Computed values

rVV10 run on β-triniobium octabromide finished: volume = 26.4 Å³ per atom [lab value: volume 25.64 Å³/atom (diffraction)]
RPBE run on Ni3V2O8 (Cmce) finished: elastic constant C33 = 196 GPa, elastic constant C44 = 57.5 GPa, elastic constant C66 = 52.1 GPa
revPBE run on zincblende mercury telluride finished: formation energy = -0.10 eV per atom [lab value: formation enthalpy -33.9 kJ/mol (298 K)]
r2SCANh run on GdAs (Fm-3m) finished: spin moment of Gd = 7.06 μB
r²SCAN run on scheelite-type PbWO4 (I41/a) finished: calculated band gap = 3.67 eV [lab value: optical gap 4.3 eV (exciton peak from polarized reflectivity)]
r2SCAN+D3 run on orthorhombic yttrium barium copper oxide finished: bulk modulus = 132 GPa [lab value: bulk modulus 72.5 GPa (200 K, bulk YBCO with microcracks)]
an optimally tuned hybrid with spin-orbit coupling run on orthorhombic ZrCuRbS3 (Cmcm, no. 63), at the r²SCAN equilibrium geometry finished: calculated least direct gap = 1.84 eV [lab value: band gap 1.44 eV (diffuse reflectance)]
r2SCAN+D4 run on orthorhombic Th2Cu3K3S7 (Cmcm, no. 63) finished: volume = 23.2 Å³ per atom [lab value: Th2Cu3K3S7 (Pbcn): volume 23.32 Å³/atom (273 K, diffraction)]
AM05 run on VNaSi2O6 pyroxene finished: volume = 10.8 Å³ per atom [lab value: volume 10.67 Å³/atom (296 K, diffraction)]
r2SCAN+rVV10 run on CrB-type NiZr finished: cohesive energy = 5.90 eV per atom [lab value: cohesive energy 5.88 eV per atom (B33 (CrB type))]
r2SCANh run on TlBiS2 (R-3m) finished: formation energy = -0.48 eV per atom
r2SCAN+rVV10 run on rock-salt AgF (Fm-3m) finished: calculated band gap = 0.00 eV [lab value: band gap 2.8 eV]
r2SCAN+D4 run on wurtzite cadmium sulphide finished: calculated band gap = 1.66 eV [lab value: band gap 2.42 eV (hexagonal)]
r²SCAN run on cubic strontium germanate finished: electronic permittivity = 4.27
HSE06 run on monoclinic SbTeI (antimony telluroiodide) (C2/m, no. 12), structure relaxed with r2SCAN+rVV10 finished: calculated least direct gap = 1.62 eV
HSE06 run on mohite (dicopper tin trisulfide) finished: calculated band gap = 0.77 eV
PBE+D3 run on cadmium germanium phosphide chalcopyrite finished: volume = 22.2 Å³ per atom [lab value: volume 22.15 Å³/atom (diffraction)]
r2SCAN+D4 run on NaCaB5O6(OH)6·5H2O (P-1) finished: elastic constant C33 = 68.9 GPa, elastic constant C44 = 19.0 GPa, elastic constant C66 = 13.6 GPa
HSE06, corrected for spin-orbit coupling run on cubic ZrTe3O8 (Ia-3, no. 206) finished: calculated least direct gap = 5.00 eV
PBEsol run on A15 IrV3 finished: longitudinal speed of sound = 6.34 km/s, transverse speed of sound = 3.48 km/s, Debye temperature = 487 K [lab value: Debye temperature 445 K (A15)]
r2SCAN+rVV10 run on red lead (Pb3O4) finished: volume = 18.3 Å³ per atom [lab value: volume 18.20 Å³/atom (293 K, diffraction)]
LDA run on argyrodite-type Ag7AsS6 finished: volume = 19.0 Å³ per atom [lab value: volume 20.52 Å³/atom (diffraction)]
r²SCAN run on La4Cu6MnS10 (P-1) finished: lattice constant a = 6.600 Å, lattice constant b = 7.298 Å, lattice constant c = 8.821 Å, cell angle α = 83.57 degrees, cell angle β = 74.32 degrees, cell angle γ = 89.89 degrees
HSE06 run on Cr2AlC MAX phase (P63/mmc) finished: lattice constant a = 2.883 Å, lattice constant c = 13.028 Å [lab value: a = 2.86, c = 12.82 Å (H phase)]
MS2 run on ordered chalcopyrite zinc tin phosphide finished: lattice constant a = 5.660 Å, lattice constant c = 11.360 Å [lab value: a = 5.65, c = 11.3 Å (chalcopyrite, 298 K)]
r2SCAN0 run on epsilon-tellurium tetraiodide, structure relaxed with r2SCAN+rVV10 finished: calculated least direct gap = 3.00 eV
HSE06+D3 run on CaCu5-type lanthanum pentanickel finished: lattice constant a = 4.818 Å, lattice constant c = 4.063 Å [lab value: a = 5.013, c = 3.986 Å (CaCu5 type, 298 K, X-ray diffraction)]
r2SCANh run on cubic AuNb3 (Pm-3n, no. 223) finished: Debye temperature = 330 K [lab value: Debye temperature 280 K (A15, calorimetric)]
PBE0 run on cubic LiI (lithium iodide) (Fm-3m, no. 225) finished: formation energy = -1.34 eV per atom [lab value: formation enthalpy -64.8 kcal/mol (single crystal, 298 K)]
optB86b-vdW run on tetragonal CeB4 (cerium tetraboride) (P4/mbm, no. 127) finished: spin moment of Ce = 0.00 μB
r2SCANh run on monoclinic Ti3O5(OH)2 (hydrogen trititanate) (C2/m, no. 12) finished: calculated least direct gap = 4.57 eV [lab value: Ti3O5(OH)2 (layered trititanate, C2/m): band gap 3.65 eV (nanostructure, UV-vis diffuse reflectance)]
r2SCANh run on orthorhombic Cr2SiO4 (chromium(II) orthosilicate) (Fddd, no. 70) finished: formation energy = -2.45 eV per atom